Experiment gives Pd3Pb (Pm-3m) a = 4.01 Å (L1_2 (AuCu3 type)).
Task: estimate the OFR2 result for Pd$_{3}$Pb (Pm$\bar{3}$m, No. 221).
Answer: lattice constant a 4.046 Å

Q: What does PBEsol give for K$_{2}$PdSe$_{10}$ (Pbam, No. 55)?
A: The lattice constant a is 8.193 Å, the lattice constant b is 16.223 Å and the lattice constant c is 11.017 Å.

In the lab, Cs2MgSn3Se8 (P212121) shows a = 7.905, b = 12.766, c = 18.474 Å (293 K, diffraction, on the paper's own axes).
Q: What does PBE+D3 give for Cs2MgSn3Se8 (P212121)?
A: The lattice constant a is 7.908 Å, the lattice constant b is 12.618 Å and the lattice constant c is 18.462 Å.

Q: What does rVV10 give for TlAsS$_{2}$ (P2$_{1}$/c, No. 14)?
A: The lattice constant a is 6.158 Å, the lattice constant b is 11.562 Å, the lattice constant c is 12.463 Å and the cell angle β is 105.04 degrees.

Measurements on YB6 (Pm-3m) find a = 4.08 Å (CaB6 type).
Task: estimate the LDA result for yttrium hexaboride (Pm$\bar{3}$m, No. 221).
Answer: lattice constant a 4.041 Å

Experiment gives OsB2 (Pmmn) a = 4.673, b = 2.87, c = 4.079 Å (orthorhombic OsB2 type, single crystal, 100 K, Pmmn setting, single-crystal XRD, on the paper's own axes).
Q: What does revPBE+D3 give for orthorhombic OsB2 (Pmmn)?
A: The lattice constant a is 2.849 Å, the lattice constant b is 4.646 Å and the lattice constant c is 4.060 Å.

As measured, Ba4Au3Ge20 (Pm-3n) has a = 10.797 Å (clathrate type I, 298 K).
Task: estimate the vdW-DF3-opt2 result for Ba$_{4}$Au$_{3}$Ge$_{20}$ (Pm$\bar{3}$n, No. 223).
Answer: lattice constant a 10.881 Å

When CuH (P63mc) is measured, a = 2.893, c = 4.614 Å (wurtzite).
Task: estimate the r²SCAN0 result for wurtzite copper hydride.
Answer: lattice constant a 2.848 Å and lattice constant c 4.547 Å

Experiment gives TiB (Pnma) a = 6.14, c = 4.57 Å (polycrystal, Debye-Scherrer X-ray powder diffraction, on the paper's own axes).
Task: estimate the SCAN result for TiB (Pnma).
Answer: lattice constant a 6.095 Å, lattice constant b 3.042 Å and lattice constant c 4.548 Å

Task: estimate the HSE06 result for RbBiGeS$_{4}$ (P2$_{1}$/c, No. 14).
Answer: lattice constant a 6.705 Å, lattice constant b 7.001 Å, lattice constant c 18.233 Å and cell angle β 107.85 degrees

In experiments on Bi4Si3O12 (I-43d), a = 10.27 Å (eulytite).
Q: What does vdW-DF2 give for eulytine (bismuth orthosilicate)?
A: The lattice constant a is 10.577 Å.

Measurements on CdCl2 (R-3m) find a = 3.854, c = 17.46 Å (hexagonal).
Q: What does optB88-vdW give for CdCl2 (R-3m)?
A: The lattice constant a is 3.867 Å and the lattice constant c is 17.469 Å.